DFT results

Calculations on GaH4InRb2 [Amm2, #38] with optB88-vdW yield an atomic volume of 22.1 Å³/atom.
With DFT (PBEsol), we obtain for Ga3PAs2 [P3m1] (+1.5% uniaxial strain along [0001]) an atomic volume of 22.0 Å³/atom.
With hybrid DFT (HSE06), we obtain for CsH4TlZn [I4mm, #107] an atomic volume of 17.7 Å³/atom.
Calculations on Ba2CoFeMn2P4 [C222, #21] with PET-OMAD-S (machine-learned potential) yield an atomic volume of 17.5 Å³/atom.
Calculations on NaRhF6 [R-3] with rMS-RPBEl (remark: doubtful: it relaxed to a cell whose proportions differ from the given one's by over 8%) yield an atomic volume of 18.3 Å³/atom.
With HSEsol, we obtain for Mn2CoSn3 [Cmmm] an atomic volume of 19.9 Å³/atom.
Calculations on MgCdF4 [I41md] with DFT (PBEsol) yield an atomic volume of 13.1 Å³/atom.
Calculations on B2InP2Sb [P3m1, #156] with BEEF-vdW yield an atomic volume of 18.7 Å³/atom.
With PET-OMAD-S+D3(BJ) (machine-learned potential), we obtain for Al4AsP3 [R3m, #160] (at 4 GPa) an atomic volume of 19.6 Å³/atom.
Calculations on Bi2OS2 [C2/m, #12] with SevenNet-0+D3(BJ) (machine-learned potential) yield an atomic volume of 21.6 Å³/atom.
Calculations on Pd2W [Immm, #71] with r²SCAN+rVV10+SOC yield an atomic volume of 14.7 Å³/atom.
With DFT (PBEsol), we obtain for KAuI2 [P63/mmc] an atomic volume of 54.3 Å³/atom.
Calculations on CdI4Nb [C2/m, #12] with rVV10 yield an atomic volume of 34.7 Å³/atom.
Calculations on K2S4SrZn2 [C2/m, #12] with DFT (PBEsol) yield an atomic volume of 24.8 Å³/atom.
Calculations on Cu2Ge2STe3 [R3m] with DFT (r2SCAN) yield an atomic volume of 21.4 Å³/atom.
Calculations on Br6CdGe2 [C2/m, #12] with r²SCAN+rVV10 yield an atomic volume of 29.1 Å³/atom.
Calculations on C2GeHf4S [P-6m2, #187] with DFT (PBEsol) yield an atomic volume of 15.0 Å³/atom.
With DFT (PBEsol), we obtain for O2Si [I-4, #82] an atomic volume of 16.1 Å³/atom. Experimentally, O2Si (P3221) has a volume of 12.55 Å³/atom (diffraction).
Calculations on Al2Ga2N3P [Cmm2, #35] (biaxial ε∥ = +1%, (001) plane) with DFT (r2SCAN) yield an atomic volume of 13.1 Å³/atom.
With r²SCAN+SOC, we obtain for AlGeNi [F-43m, #216] (at 4 GPa) an atomic volume of 14.2 Å³/atom.
With r²SCAN+SOC, we obtain for Cd2Hg4STe5 [P3m1, #156] an atomic volume of 33.5 Å³/atom.
Calculations on AsS3ScSe [P1, #1] with DFT (PBEsol) yield an atomic volume of 23.7 Å³/atom.
With DFT (r2SCAN), we obtain for Ga2MgTe4 [P-42m, #111] an atomic volume of 32.5 Å³/atom.
Calculations on Cs2ThBr5I [I4mm] (-0.8% uniaxial strain along [100]) with PET-MAD-S 1.6 (machine-learned potential) yield an atomic volume of 41.2 Å³/atom.